First-principles data

[MS2] Cu3SbSe3 in Pnma: lattice constant a = 7.977 Å, lattice constant b = 10.559 Å, lattice constant c = 6.697 Å; vs observed: a = 7.987, b = 10.614, c = 6.837 Å (diffraction, on the paper's own axes)
[RPBE] AlVTe2O8 in P21/c (remark: it relaxed far from the starting structure): lattice constant a = 9.435 Å, lattice constant b = 4.975 Å, lattice constant c = 18.125 Å, cell angle β = 110.91 degrees; vs observed: a = 7.935 Å (298 K, X-ray diffraction, on the paper's own axes)
[revPBE] YAG (YAG): lattice constant a = 12.184 Å; vs observed: a = 12.002 Å (garnet)
[r²SCANh] rhombohedral bismuth: lattice constant a = 4.506 Å, lattice constant c = 12.517 Å; vs observed: a = 4.55, c = 11.862 Å (rhombohedral)